Calculated properties

r²SCAN+rVV10 run on Pb4Sn11MoTe16 (I4/mmm), (011) surface finished: surface energy = 0.35 J/m^2
HSE06 run on praseodymium gallate (PrGaO3) (Pnma) (remark: 4f levels left out) finished: computed energy gap = 5.52 eV
r2SCAN run on Hf3C2Sb (P63/mmc) finished: bulk modulus = 175 GPa
r2SCAN run on tricalcium aluminate (Ca3Al2O6) (R-3) finished: mass per unit volume = 2.97 g/cm3, energy above the lowest-energy combination of other phases = 74 meV per atom, atomisation energy per atom = 5.99 eV per atom; vs expt.: Ca3Al2O6 (Pa-3): density 3.038 g/cm³
r2SCAN run on Sc4CoPt3 (Pmmm), neutral Co vacancy defect (Vac_Co) finished: change in total cell magnetization due to one vacancy = 2.06 μB
r²SCAN+rVV10 run on BaTl8 (I4/mmm) finished: bulk modulus = 34 GPa
GW (G₀W₀@r²SCAN) run on rock-salt barium selenide (Fm-3m), start: r²SCAN finished: computed energy gap = 3.58 eV; vs expt.: band gap 3.42 eV (NaCl type, single crystal, 2 K, indirect, X conduction band to Gamma valence band)
r2SCAN run on NiSi31B16P16 (C2) finished: net spin moment = 0.00 μ_B/atom
r2SCAN run on W31In (Fm-3m), (2 1 1)-oriented surface finished: surface energy = 3.60 J/m^2
r2SCAN run on Rh5Ir3 (P4/mmm) finished: mass per unit volume = 16.29 g/cm3, energy above the lowest-energy combination of other phases = 10 meV per atom, atomisation energy per atom = 6.09 eV per atom, electronic DOS g(EF) = 1.10 per eV per atom
r2SCAN run on Hf5ZrON4 (Cm) finished: cell volume per atom = 12.7 Å³ per atom
r2SCAN run on BaLaCuTe3 (Cmcm), (1 3 0)-oriented surface finished: VBM depth below vacuum = 4.28 eV
HSE06 run on La8Ga7MoO24 (P-1) finished: formation energy = -2.77 eV per atom
HSE06 run on BaAg2SiS4 (I222) finished: computed energy gap = 1.97 eV; vs expt.: BaAg2SiS4 (tetragonal, I-42m): band gap 2.2 eV
r2SCAN run on ScBe5 (P6/mmm) finished: cell volume per atom = 10.4 Å³ per atom
HSE06 run on Ba2GaSe4 (P21/c) finished: computed direct gap Eg^dir = 1.91 eV, computed electronic band gap Eg with SOC included = 1.89 eV; vs expt.: band gap 1.63 eV (UV/vis/NIR diffuse reflectance)
r2SCAN run on Ce2GdSi2 (P4/mbm) finished: formation energy = -0.69 eV per atom
r²SCAN+U run on BaNd2NiO5 (Immm) (remark: 4f moments left out) finished: net spin moment = 0.00 μ_B/atom
HSE06 run on PbGe3Te4 (Pm-3m) finished: computed energy gap = 0.08 eV
the RPA on formation and cohesion (on r²SCAN's orbitals) run on SrRuSi2 (P21/m) finished: formation energy in the random phase approximation = -0.53 eV per atom, cohesive energy E_coh from ACFDT-RPA = 4.79 eV per atom
r²SCAN+rVV10 run on gallium orthoarsenate (GaAsO4) (C2221) finished: cell volume per atom = 14.0 Å³ per atom; vs expt.: GaAsO4 (P3121): volume 13.61 Å³/atom (173 K, diffraction)
r²SCAN+rVV10 run on Fe8Co (I4/mmm) finished: net spin moment = 2.55 μ_B/atom
r2SCAN run on Cu2SiTeSe2 (Imm2) finished: cell volume per atom = 22.4 Å³ per atom
r2SCAN run on MgCd5 (P-62m) finished: cell volume per atom = 21.4 Å³ per atom